First-principles data

When Cs3Sc2AlSb3H3 (R3, rhombohedral) is calculated with PBEsol (remark: without LO-TO splitting), the highest-frequency Γ mode without LO–TO splitting is 1581 cm^-1.

We ran r2SCAN+D3(BJ) on As4Te3 (R-3m) (at 1.5 GPa) and found that its unit-cell parameter a is 3.966 Å, its c-axis lattice parameter is 38.18 Å, its calculated density is 6.538 g cm⁻³, its average nearest-neighbour interatomic distance is 2.761 Å and its mean first-shell distance ⟨R⟩ for the Te site is 2.873 Å.

We ran MACE-MPA-0+D3(BJ) (machine-learned potential) on chalcopyrite CuGaTe2 and found that its lowest optical-branch frequency at the BZ center (negative for an imaginary mode) is 56.98 cm^-1.

We ran PET-OMat-S (machine-learned potential) on the scandium selenide Sc2Se3 (R-3, rhombohedral) and found that its ΔEf is -1.69 eV/atom.

When SrZrSO6 (P312, trigonal) is calculated with GW (G0W0 from PBEsol), the calculated band gap is 4.30 eV.

When the V-Co-Al compound VCo3Al2 (P4/mmm, tetragonal) is calculated with LDA (VWN), the D(E) averaged from about 0.2 eV below to about 0.2 eV above EF is 1.007 states/eV per atom, the spin polarization near EF is 26.86 % and the maximum atom-resolved spin moment is 0.502 Bohr magnetons.

We ran MS2 on the Nb-Rh compound Nb3Rh (Fm-3m, cubic) and found that its D(E) averaged from about 0.2 eV below to about 0.2 eV above EF is 0.611 states/eV per atom and its average band velocity magnitude at EF is 3.763 10⁵ m/s.

We ran MACE-MPA-0 (machine-learned potential) on the lithium barium titanium oxide LiBa2TiO6 (Fm-3m, cubic) and found that its cell volume per atom is 13.8 Å³ per atom.

We ran LDA on the Mg-Y-Cu compound MgYCu2 (Fm-3m, cubic) and found that its elastic constant C44 is 26.83 GPa, its Poisson's ratio (Voigt–Reuss–Hill average) is 0.359, its polycrystalline longitudinal sound velocity is 4.534 km s⁻¹, its transverse wave speed cT in a polycrystalline solid is 2.124 km s⁻¹ and its Debye temperature from elastic wave velocities is 276.8 K.

We ran WC on the strontium titanium fluoride SrTiF6 (Fm-3m, cubic) and found that its cell volume per atom is 19.6 Å³ per atom.

Experiment gives GeO2 (rutile-type, P42/mnm) a highest zone-centre phonon of 873 cm⁻¹ (300 K, micro-Raman spectroscopy). We ran PBEsol on pyrite-type GeO2 (remark: without LO-TO splitting) and found that its highest-frequency Γ mode without LO–TO splitting is 685 cm^-1.

We ran PBEsol on Nb2SeS (Pmm2, orthorhombic) and found that its D(E) averaged from about 0.4 eV below to about 0.4 eV above EF is 0.596 states/eV per atom, its highest Γ-point phonon frequency of the simulation cell is 373.3 cm^-1 and its formation energy referenced to the P-6m2 phases of NbS and NbSe is -9.169 meV per atom.

When the cesium lithium rhodium chloride CsLi2RhCl6 (R-3, rhombohedral) is calculated with PBEsol, the ΔEf is -1.48 eV/atom.

We ran LAK on the radium telluride RaTe2 (C2/c, monoclinic) and found that its calculated band gap is 0.87 eV.

We ran r2SCAN on the zirconium aluminum oxide Zr2AlO (P63/mmc, hexagonal) and found that its 300 K lattice-scattering resistivity in the basal plane is 60.89 μΩ-cm, its ρc (phonon-limited, 300 K) is 91.25 μΩ-cm, its electron-phonon coupling constant λ is 0.590 and its mean free path le of conduction electrons at 300 K is 2.881 nm.

When CsMgN3O6 (R3, rhombohedral) is calculated with PBEsol, the static dielectric constant ε0 is 6.7.